Simulation summary

niobium(V) oxide (Nb2O5) in Pmmn, no. 59, (0 1 0) slab, thickness t = 6.4 Å by PBEsol -> calculated smallest direct gap 2.899 eV [measured: bulk Nb2O5 (orthorhombic, Pbam): band gap = 3.5 eV]
Zn4Mg2S3Te3 in Cm, no. 8 by HSE06@PBE -> calculated smallest direct gap 1.512 eV
Bi2AgLiI8 in C2/m, no. 12 by LDA (remark: doubtful: it includes the strain energy of another functional's geometry) -> enthalpy of mixing ΔH_mix from the Imma end members AgBiI4 and LiBiI4 -0.402 meV/atom
Al2O3 in R3m, Ge substituting for Al (5-fold site), 1 in 14 by HSE06 (remark: doubtful) -> net spin magnetisation per cell 0.988 μ_B
CsCl-type LiHg in Pm-3m, neutral H interstitial, 32-atom cell by RPBE -> density of electronic states g(E) within roughly 0.4 eV on either side of the Fermi level 0.304 states/eV per atom
WNbO4 in P-6m2, no. 187, neutral O monovacancy (next to 3 Nb), calculated in a cell of 24 atoms by BLYP (remark: doubtful) -> density of electronic states g(E) within roughly 0.4 eV on either side of the Fermi level 0.328 states/eV per atom
AlBN2 in Pm, no. 6, C atom occupying a N lattice site (4-fold site), substitution level 1/16 by MS2 -> calculated gap between the highest occupied and lowest unoccupied levels 0.680 eV
ordered CsCd0.5Hg0.5F3 in Fm-3m, no. 225 by PET-MAD-S 1.6 (machine-learned potential) -> formation enthalpy -2.5 eV per atom
ilmenite nickel(II) titanate, (0001) slab, thickness t = 13.6 Å by PBEsol -> mean distance to the closest neighbouring atom 1.885 angstrom, vertical distance between the film's topmost and bottommost nuclei 11.46 angstrom, shortest interatomic contact 1.791 angstrom
alpha-tin monoxide, atomically thin sheet, layer count 1 by LDA -> IP 5.6 eV [measured: SnO (P4/nmm): ionisation energy = 4.65 eV (film, p-type, measured in air, photoelectron spectroscopy in air)]
zircon-type scandium phosphate by PBEsol -> average volume per atom 10 Å^3/atom [measured: volume = 10.43 Å³/atom (diffraction)]
ordered K0.5Rb0.5LaSn2O6 in I4/mmm, no. 139 by SevenNet-0 (machine-learned potential) -> highest zone-center phonon frequency of the computed cell 718.9 cm-1
B2PN in Cm by LDA -> H_V (empirical estimate) 31.31 GPa, polycrystalline longitudinal sound velocity 12.54 km s⁻¹, speed of sound (shear waves, polycrystal) 7.952 km s⁻¹, Debye characteristic temperature from elastic data 1279 K
zinc-blende Si0.5Ge0.5 in F-43m, no. 216, Ga atom occupying a Si lattice site, x_Ga = 3.7% by PBEsol -> lattice parameter along the a axis 5.562 angstrom, doped-site bond distance d_avg, averaged over the 4 nearest neighbours 2.425 angstrom, volume change per atom 0.244 %
ordered Na0.5Li0.5NbO3 in R3, no. 146 by PW91 (remark: doubtful: it includes the strain energy of another functional's geometry) -> formation enthalpy -2.6 eV per atom
PdPtFe2 in Pmmm, no. 47 by PBEsol -> density of electronic states g(E) within roughly 0.2 eV on either side of the Fermi level 0.643 states/eV per atom, average v_F 4.472 10⁵ m/s, spin polarization near E_F -46.92 %, largest local magnetic moment (spin contribution) 2.941 μ_B
ordered W0.5Mo0.5SSe in Pm, no. 6 by r²SCAN+D3(BJ) -> harmonic average of the effective mass of holes over crystal directions 0.819 m₀
SnSi6Ge7 in C2, no. 5, B atom occupying a Si lattice site (site 3 of 3), x_B = 16.7% by PBEsol -> lattice parameter along the a axis 12.24 angstrom, cell length b 5.501 angstrom, c lattice constant 8.731 angstrom, doped-site bond distance d_avg, averaged over the 4 nearest neighbours 2.108 angstrom, volume change per atom -5.944 %
ordered Sn1.5Ge0.5C in P3m1, no. 156, (11-20) slab, thickness t = 7.6 Å by PET-OMAD-S (machine-learned potential) -> surface formation energy 0.9 J m-2
SnSSe, neutral Sn vacancy in a sheet, under +2.4% of biaxial strain in its plane, 36-atom cell by PBEsol (remark: doubtful) -> work function φ 5.0 eV
ordered W0.5Mo0.5Si2, (100) thin film, ~8 Å thick ({001} of the parent tetragonal lattice) by LDA -> density of electronic states g(E) within roughly 0.2 eV on either side of the Fermi level 0.571 states/eV per atom
ordered Na0.5Li0.5TaO3 in R3, no. 146 by MACE-MPA-0 (machine-learned potential) -> VRH shear modulus G 70.68 GPa, isotropic Young's modulus in the Voigt–Reuss–Hill (VRH) scheme 172.7 GPa, single-crystal elastic constant C11 200.6 GPa, single-crystal elastic constant C12 40.98 GPa, single-crystal elastic constant C13 60.74 GPa, single-crystal elastic constant C33 206.3 GPa
ordered Na0.5Li0.5Ga4 in C2/m, no. 12 by PET-OMat-S (machine-learned potential) -> VRH shear modulus G 13.69 GPa, isotropic Young's modulus in the Voigt–Reuss–Hill (VRH) scheme 36.80 GPa, ν_H 0.344, polycrystalline longitudinal sound velocity 3.443 km s⁻¹, speed of sound (shear waves, polycrystal) 1.680 km s⁻¹, Debye characteristic temperature from elastic data 206.6 K
VTa2C3 in Immm, no. 71 by PET-MAD-S 1.6 (machine-learned potential) -> bulk elastic modulus 249 GPa